formula & symmetry & system & method & remark & average volume per atom [Å^3/atom] & lab value \\
\hline
Ti$_2$PtLiIn$_2$ & P-6m2, #187 & - & MACE-MPA-0 (machine-learned potential) & - & 17 & - \\
InGaN$_2$ & P3m1, #156 & - & B1WC & - & 13 & - \\
Mg$_8$Cu$_2$AlZn & P422, #89 & [001] axis strained uniaxially by +1% & SevenNet-l3i5 (machine-learned potential) & - & 19 & - \\
zinc telluride (ZnTe) & P3m1, #156 & - & r2SCAN & - & 29 & ZnTe (F-43m): volume = 28.22 Å³/atom (diffraction) \\
Nb4Pt & Fmmm & - & r2SCAN & - & 17 & - \\
TiCuAl2 & I-4m2 & - & HSEsol & - & 15 & - \\
NaIrF6 & R-3 & - & r2SCAN & doubtful: two programs disagree under PBEsol & 14 & - \\
MgAg$_2$SnS$_4$ & I-42m, #121 & - & vdW-DF2 & - & 27 & - \\
HfV2Al4 & I4/mmm & - & PET-OMAD-S (machine-learned potential) & - & 15 & - \\
cubic Laves phase SrPt$_2$ & - & - & PET-MAD-S 1.6 (machine-learned potential) & - & 20 & - \\
LiMgAgTe$_2$ & I-4m2, #119 & - & PET-OMat-S (machine-learned potential) & - & 28 & - \\
ScHf$_4$Cu & P4/mmm, #123 & - & MS0 & - & 21 & - \\